First-principles data

r2SCAN gives CeCo9Si4 [I4/mcm] a shear modulus of 68 GPa and a Young's modulus of 184 GPa.

HSE06 gives Ba2ZrS4 [I4/mmm] a calculated band gap of 1.35 eV.

r2SCAN+rVV10 gives RbAu3Se2 [P-3m1] a volume of 27.8 Å³/atom. In experiments on it, the volume is 28.17 Å³/atom (diffraction).

HSE06 predicts that Ba8H2OSb4 [I4/mmm] has a calculated band gap of 1.14 eV.

r2SCAN predicts that Mn6AlGe [P4/mmm] has a density of 6.39 g/cm³, an energy above competing phases of 4 meV/atom and a cohesive energy of 3.52 eV/atom.

r2SCAN+rVV10 predicts that ordered Tl2Te0.5Se2.5 [I4/m] has a density of 8.14 g/cm³, an energy above competing phases of 36 meV/atom, a cohesive energy of 2.80 eV/atom and a states at Fermi level of 0.53 per eV per atom.

r2SCAN+rVV10 predicts that a (110)-oriented Ba3MgTl surface [Pmc2_1] has a surface energy of 0.49 J/m2.

HSE06 gives Nb3N2 [C2/m] a calculated band gap of 0.00 eV.